RPA@r2SCAN gives B2 RuTa [Pm-3m] an enthalpy of formation of -0.3 eV per atom.

MACE-MPA-0 (machine-learned potential) gives GaCa<sub>2</sub>CuTe<sub>4</sub> [I-42m] an elastic stiffness c11 of 31.25 GPa, an elastic stiffness c12 of 25.90 GPa, an elastic stiffness c13 of 27.78 GPa, an elastic stiffness c33 of 43.37 GPa and an elastic stiffness c44 of -3.66 GPa.

MACE-MPA-0 (machine-learned potential) predicts that Ti<sub>2</sub>La<sub>2</sub>O<sub>7</sub> [C2/m] has a lowest zone-center optical phonon frequency (negative if imaginary) of 72.17 cm⁻¹.

MACE-MPA-0 (machine-learned potential) gives Sn<sub>2</sub>TiMnGd [I-4m2] (remark: not the ground state) a lowest zone-center optical phonon frequency (negative if imaginary) of 71.70 cm⁻¹.

As measured, unstrained SiC (zincblende, F-43m) has an electron mass of 0.31 m_e. DFT (PBEsol) predicts that zinc-blende SiC (under biaxial strain of +2% in the (111) plane) has an electron effective mass of 0.29 m0.

hybrid DFT (HSE06) gives KCsSe [P4/nmm] (fixed CsTlSe cell) a mean NN distance of 3.362 Å and an avg. NN distance at the K site (12 neighbors) of 3.683 Å.

hybrid DFT (HSE06) predicts that ordered CaNiSi<sub>0.75</sub>Ge<sub>0.25</sub> [R3] (under biaxial strain of +1.5% in the (0001) plane) has a calculated energy band gap of 0.0 eV.

DFT (PBEsol) predicts that Cu<sub>4</sub>PtCo<sub>3</sub> [P2/m] has an enthalpy of formation of 0.1 eV per atom.

MACE-MPA-0 (machine-learned potential) predicts that Nb5Ru [P4/mmm] (-2% biaxial strain in the (001) plane) has a mean atomic volume of 17 Å³ per atom.

MS1 predicts that Lu<sub>2</sub>S<sub>3</sub> [R-3m] (under biaxial strain of +1% in the (0001) plane) has an electron effective mass of 0.62 m0.

hybrid DFT (HSE06) predicts that Co<sub>3</sub>Ag<sub>7</sub> [C2/m] has a magnetization M of 0.6 μB per atom.

DFT (PBEsol) predicts that Ni<sub>7</sub>Rh<sub>3</sub> [C2/m] ((100) plane strained biaxially by +2%, remaining dimensions unchanged) has a mean NN distance of 2.512 Å, a shortest Rh–neighbor distance in the first coordination shell of 2.518 Å and a first-shell Rh bond distance (max.) of 2.618 Å.

DFT (r2SCAN) predicts that Mo<sub>6</sub>Ni<sub>5</sub>Nb [Immm] has a D<sub>calc</sub> of 9.676 g/cm^3, a mean NN distance of 2.536 Å, an a of 4.461 Å, a length of lattice vector b of 5.431 Å, a cell length c of 13.63 Å and an avg. NN distance at the Ni site (8 neighbors) of 2.613 Å.

DFT (PBEsol) gives UNiSb2 [P4/nmm] (remark: not the ground state; without LO-TO splitting) a maximum zone-center phonon frequency (no LO-TO splitting) of 203 cm⁻¹.

AM05 gives GaNa<sub>2</sub>H<sub>5</sub> [P4/mmm] (fixed Na<sub>2</sub>AlH<sub>5</sub> cell) a calculated energy band gap of 0.3 eV.

hybrid DFT (HSE06) gives ordered Cs<sub>0.25</sub>K<sub>0.25</sub>Na<sub>0.5</sub>MgAs [I4mm] an electron effective mass of 0.16 m0.

DFT (PBEsol) predicts that HfSi<sub>6</sub>C<sub>7</sub> [Imm2] has a mean atomic volume of 11 Å³ per atom.

When Au2Pb (Fd-3m) is measured, the band gap is 0 eV (a metal, no gap). mBJ gives Au2Pb [Fd-3m] a calculated energy band gap of 0.0 eV.

r2SCAN+D3(BJ) gives C<sub>28</sub>H<sub>18</sub>N<sub>2</sub>O<sub>2</sub> [P2<sub>1</sub>/c] (at 6 GPa) a lowest zone-center optical phonon frequency (negative if imaginary) of 27.87 cm⁻¹.

When unstrained SiO2 (phase not stated) is measured, the band gap is 9.0 eV (300 K). RS-DDH gives SiO<sub>2</sub> [P6<sub>3</sub>22] (uniaxially strained by -1.6% along [0001]) a calculated energy band gap of 9.9 eV.

TASK gives VMgO<sub>3</sub> [Cmcm] (under biaxial strain of +2.4% in the (100) plane) a largest atomic spin magnetic moment of 1.139 Bohr magnetons.

PET-OMat-S (machine-learned potential) gives Ag<sub>4</sub>Nb [R-3m] (remark: without LO-TO splitting) a maximum zone-center phonon frequency (no LO-TO splitting) of 172 cm⁻¹.

DFT (PBEsol) predicts that CdK<sub>2</sub> [P6/mmm] (remark: without LO-TO splitting) has a maximum zone-center phonon frequency (no LO-TO splitting) of 113 cm⁻¹.

v2-sregTM gives GaAu<sub>2</sub>Fe [Fm-3m] (remark: not the ground state) an electronic DOS in a window of about ±0.2 eV centered on the Fermi energy of 0.721 states/eV per atom, a mean Fermi speed of 4.526 10⁵ m/s, a spin polarisation near the Fermi level of -59.92 % and a largest atomic spin magnetic moment of 2.905 Bohr magnetons.

DFT (r2SCAN) predicts that NbHf<sub>2</sub>Mg<sub>2</sub> [I4/mmm] has an electronic DOS in a window of about ±0.2 eV centered on the Fermi energy of 0.605 states/eV per atom.

rigid-ion Morse (force field) predicts that Mg<sub>2</sub>BaSi<sub>2</sub>O<sub>7</sub> [C2/c] (uniaxially strained by +2% along [100]) has an elastic strain energy of 1.056 meV atom⁻¹ and a tension-positive uniaxial stress of 1.266 GPa.

As measured, AlAgS2 (I-42d) has a band gap of 3.19 eV (the energy of the direct band-edge exciton, at 300 K, by thermoreflectance spectroscopy, on a single crystal). DFT (LDA) predicts that chalcopyrite AlAgS<sub>2</sub> has a calculated energy band gap of 1.7 eV.

PET-OMat-S (machine-learned potential) predicts that Al<sub>6</sub>Rh<sub>2</sub>PtCo<sub>2</sub>Ru [Pmm2] has an enthalpy of formation of -0.8 eV per atom.

hybrid DFT (HSE06) predicts that AgNiTi<sub>4</sub> [P4/mmm] has an enthalpy of formation of -0.2 eV per atom.

HISS gives Cu<sub>3</sub>V [P6<sub>3</sub>/mmc] a calculated energy band gap of 0.0 eV.

PET-OMAD-S (machine-learned potential) predicts that AlScMgTe<sub>4</sub> [I-4] has a Voigt–Reuss–Hill shear modulus of 10.21 GPa, a modulus of elasticity (Hill average) of 26.86 GPa, an elastic stiffness c11 of 37.02 GPa, an elastic stiffness c12 of 23.11 GPa, an elastic stiffness c13 of 18.77 GPa and an elastic stiffness c33 of 27.32 GPa.

OFR2 predicts that PtRh<sub>5</sub>Fe<sub>2</sub> [I4/mmm] (under biaxial strain of -1.5% in the (001) plane) has an electronic DOS in a window of about ±0.2 eV centered on the Fermi energy of 0.865 states/eV per atom, a spin polarisation near the Fermi level of 13.07 % and a largest atomic spin magnetic moment of 3.126 Bohr magnetons.